Calculated properties

When Sn3Hf2S2Se8 (space group P3m1, #156) is calculated with rev-vdW-DF2, the cell volume per atom is 25.2 Å3/atom. As measured, GaInO3 (P63/mmc) has a volume of 11.42 Å³/atom (diffraction). When hexagonal GaInO3 (space group P63/mmc, #194) is calculated with DFT-r2SCAN, the cell volume per atom is 11.6 Å3/atom. We ran DFT-PBEsol on NbHfSi2C4 (space group P3m1, #156) and found that its cell volume per atom is 12.5 Å3/atom. When Pb4CdS3Se2 (space group I4/mmm) (+1.2% uniaxial strain along [001]) is calculated with DFT-HSE06, the cell volume per atom is 27.2 Å3/atom. When Al3Pd4La (space group C2/m, #12) is calculated with DFT-r2SCAN, the cell volume per atom is 17.7 Å3/atom. We ran PET-OMat-S (machine-learned potential) on Sn2Si4C5Ge (space group Pmm2, #25) and found that its cell volume per atom is 13.7 Å3/atom. When TiTaNiGa5 (space group P4/mmm) is calculated with DFT-HSE06 (remark: doubtful), the cell volume per atom is 15.2 Å3/atom. When NiPt2Fe3 (space group C2/m, #12) (at 3 gigapascals) is calculated with DFT-r2SCAN, the cell volume per atom is 13.0 Å3/atom. When Pb2Hg2MgTe5 (space group Imm2, #44) is calculated with AM05, the cell volume per atom is 39.6 Å3/atom. When GaNiZr (space group P63/mmc, #194) is calculated with PET-OMat-S (machine-learned potential), the cell volume per atom is 16.0 Å3/atom. In experiments on NiGe (Pnma), the volume is 13.40 Å³/atom (diffraction). When NiGe (space group C2/m, #12) is calculated with DFT-HSE06, the cell volume per atom is 13.2 Å3/atom. When Hg2MgS3 (space group Cc, #9) (under uniaxial strain of -2.4% in the [010] direction) is calculated with PBEsol+D3(BJ), the cell volume per atom is 23.7 Å3/atom.